Computed values

Calculations on Mg2BeO3 (space group Cc) with r²SCAN (remark: without LO-TO splitting) yield an ω_max(Γ) of 703 cm⁻¹. Calculations on AgCu5 (space group P4/mmm) with PBEsol yield a heat of formation of 0.1 eV/atom. With PBEsol, we obtain for NbRuIrCo (space group Pmmm) (remark: without LO-TO splitting) an ω_max(Γ) of 212 cm⁻¹. Calculations on tetragonal ordered Ta0.5Nb0.5CoSi0.5Ge0.5 (space group I-4) with HSE06 yield a heat of formation of -0.5 eV/atom. Calculations on SnGeSeTe (space group Pmn21) with HSE06 yield a calculated bandgap of 0.8 eV. Calculations on CsKLi2Sn2S4 (space group Cm) with PBEsol yield a CBM effective mass of 0.35 mₑ. With r²SCAN, we obtain for CsYBiH (space group P3m1) (remark: doubtful) an orientationally averaged effective hole mass (harmonic average) of 1.170 mₑ. Calculations on tetragonal S1 Si1 Y2 (space group P4/mmm) (fixed Y2SiSe cell) with HSE06 yield a lowest ω_opt(Γ) (< 0 if imaginary) of 105.1 cm⁻¹. Calculations on tetragonal Pd7 Tl1 (space group I4/mmm) with PBEsol yield a bulk modulus B_0 of 184 GPa. With r²SCAN, we obtain for zircon-type hafnium(IV) silicate ((110) biaxial strain, ε = -2%) an average volume per atom of 11 Å³ per atom. In experiments on unstrained HfSiO4 (I41/amd), the volume is 10.73 Å³/atom (diffraction). With PBEsol, we obtain for rhombohedral Pt3 Ru2 (space group R-3m) a lowest ω_opt(Γ) (< 0 if imaginary) of 52.31 cm⁻¹. Calculations on Ta2Nb3Bi (space group Amm2) with PBEsol yield an average volume per atom of 19 Å³ per atom.